Computed values

crystal	symmetry	system	functional	remark	highest Γ-point phonon frequency [1/cm]	measured
Nb-W-Mo compound NbW2Mo	Pmmm, no. 47	-	PBEsol	without LO-TO splitting	274	-
ZrCr4N5	R-3m	-	MACE-MPA-0 (machine-learned potential)	without LO-TO splitting	463	-
GaSe	-	sheet, +0.8% biaxial strain in its plane	MACE-MPA-0 (machine-learned potential)	without LO-TO splitting	278	-
MgCdTe2	P-4m2	+2.4% uniaxial strain along [001]	PBEsol	without LO-TO splitting	258	-
ordered Ge0.2Si0.8C	I-4, no. 82	-	GFN1-xTB (tight binding)	without LO-TO splitting	738	-
rocksalt ScS	-	+2% biaxial strain in the (001) plane, other dimensions held	PBEsol	without LO-TO splitting	327	-
ordered Cd0.5Zn0.5Te	P-4m2, no. 115	-	MACE-MPA-0+D3(BJ) (machine-learned potential)	without LO-TO splitting	169	-
Hf2TiMoO8 (hafnium titanium molybdenum oxide)	P2/m, no. 10	-	SevenNet-l3i5 (machine-learned potential)	without LO-TO splitting	744	-
LiInCl4 (lithium indium chloride)	R-3m, no. 166	-	PBEsol	without LO-TO splitting	335	-
Fe-Co compound Fe4Co3	R-3m, no. 166	-	EAM (force field)	without LO-TO splitting	285	-
ordered Sc0.5In0.5N	R-3m, no. 166	-1.6% biaxial strain in the (0001) plane	PBEsol	without LO-TO splitting	600	-
AgCuO (silver copper oxide)	Cmme, no. 67	+2.4% uniaxial strain along [001]	PBE	without LO-TO splitting	650	-
GaAlCO	P3m1	+1.2% uniaxial strain along [0001]	PBEsol	without LO-TO splitting	659	-
zinc-blende AlP	F-43m	+2.4% biaxial strain in the (110) plane	PBE	without LO-TO splitting	415	unstrained AlP (zincblende, F-43m): zone-centre TO phonon = 440.5 cm⁻¹ (300 K)
InSb (indium antimonide)	P4/mmm, no. 123	-	PBEsol	without LO-TO splitting	93	InSb (zincblende, F-43m): highest zone-centre phonon = 179.6 cm⁻¹ (300 K, polarized micro-Raman)
Mg5ZnS6 (magnesium zinc sulfide)	R3, no. 146	-	SevenNet-l3i5 (machine-learned potential)	without LO-TO splitting	337	-